| Crystal | Symmetry | System | Method | Remark | Result | experiment |
|---|---|---|---|---|---|---|
| Sc$_{2}$S$_{2}$Te | Immm | -1.5% (001) biaxial strain | HSE | - | maximum first-shell bond length around tellurium 2.891 Å; perpendicular strain ε$_{⊥}$ along the (001) normal 1.232 % | - |
| InBi (indium monobismuthide) | P-6m2 | +1% [0001] uniaxial strain | TM | doubtful: it relaxed to a cell whose proportions differ from the given one's by over 8% | calculated energy band gap 0.00 eV | - |
| HgMgTe2 | R3m | - | GGA-PBEsol | without LO-TO splitting | highest phonon wavenumber at q = 0 (without LO–TO splitting) 243 cm-1 | - |
| BaZnCdGa$_{2}$ | Imm2 | - | HSE12s | - | calculated energy band gap 0.00 eV | - |
| PtSn4 | Ccce | - | HSE12 | - | average volume per atom 23.4 Å^3/atom | volume = 23.39 Å³/atom (diffraction) |
| ordered Mg$_{0.25}$Hg$_{0.75}$Se$_{0.5}$Te$_{0.5}$ | P3m1 | - | PET-OMat-S (machine-learned potential) | - | VRH shear modulus G 12.83 GPa; E$_{VRH}$ 34.47 GPa; C$_{11}$ 54.92 GPa; C$_{12}$ 31.02 GPa; C$_{13}$ 23.49 GPa; C$_{33}$ 63.97 GPa | - |
| IrFeZn6 | Pmm2 | - | HISS | not the ground state | net magnetic moment μ 0.34 Bohr magnetons per atom | - |
| Rb$_{3}$SiTe$_{3}$ | C2/m | cell parameters taken from K$_{3}$SiTe$_{3}$ | GGA-PBEsol | - | VRH shear modulus G 10.27 GPa; E$_{VRH}$ 26.64 GPa; Poisson's ratio (Hill) 0.297; polycrystalline longitudinal sound velocity 2.860 km/s; polycrystalline transverse sound velocity 1.537 km/s | - |
| Ru$_{2}$Co$_{3}$PtAl$_{2}$ | Pmmm | - | HSE | doubtful: it relaxed to a cell whose proportions differ from the given one's by over 8% | formation energy 0.03 eV atom⁻¹ | - |
| Mn3Co4Al | Cmcm | - | r²SCAN | - | near-Fermi-level density of states (DOS, window half-width ≈ 0.4 eV) 0.688 states/eV per atom; spin polarization near the Fermi level 44.26 %; highest spin magnetic moment among all atomic sites 3.070 Bohr magnetons; energy difference ΔE with respect to the I4/mmm ordered configuration -5.576 meV/atom | - |
| LuCo | Cmcm | - | r²SCAN | - | calculated energy band gap 0.00 eV | - |
| ordered Cu$_{3}$Si$_{0.5}$Ge$_{0.5}$ | Pmm2 | -1% [100] uniaxial strain | GGA-PBEsol | - | average volume per atom 12.0 Å^3/atom | - |